DFT results

According to DFT-PBEsol, Zr3Ni4Sb4 (I-42m) has a ρ_calc of 7.64 g/cm3 and an energy above the lowest-energy combination of other phases of -11 meV/atom.

According to DFT (r2SCAN), the (101) IrYSi surface (Pnma) has a surface energy σ of 1.31 J/m2.

At the DFT (r2SCAN) level, ZrP2Se6 (R3) shows a formation enthalpy of -0.61 eV atom⁻¹.

At the hybrid DFT (HSE06) level, Ga₂BaSiSe₆ (P1) shows a calculated band gap of 3.18 eV. In experiments on Ga2BaSiSe6 (alloy, R3), the band gap is 2.88 eV.

At the DFT (r2SCAN) level, Mg2Ir6B (Fm-3m) shows a formation enthalpy of -0.31 eV atom⁻¹.

At the DFT (r2SCAN) level, the (310) skutterudite NiAs₃ surface (spin polarization neglected) shows a work function Φ of 4.91 eV.

At the DFT (r2SCAN) level, MnPd2As (Fm-3m) shows a largest local moment of 4.18 Bohr magnetons, a spontaneous magnetization of 0.84 T, a magnitude of the spin polarization at the Fermi level of 5 % and a FM stabilisation energy against the most favourable competing order of 41 meV per magnetic atom.

At the DFT (r2SCAN) level, O'3-sodium nickel oxide (C2/m) shows a shear modulus G of 81 GPa and a Young's modulus of elasticity of 202 GPa.

At the DFT (r2SCAN) level, Pd₃BiO₆ (Cmmm) shows a volume per atom of 12.4 Å^3/atom.

According to DFT (r2SCAN), L12 IrMn₃ has a formation enthalpy of -0.36 eV atom⁻¹.

At the DFT (r2SCAN) level, the (202̄1) SnCoZr surface (P6̄2m) shows a surface energy σ of 1.64 J/m2.

According to r²SCAN with spin-orbit coupling, self-consistent, Co₄Fe₅ (I4/mmm) has a MAE per unit volume K in r2SCAN with self-consistent spin-orbit coupling of 0.34 MJ/m³ and a MCA energy per magnetic atom calculated self-consistently with r²SCAN of 0.024 meV.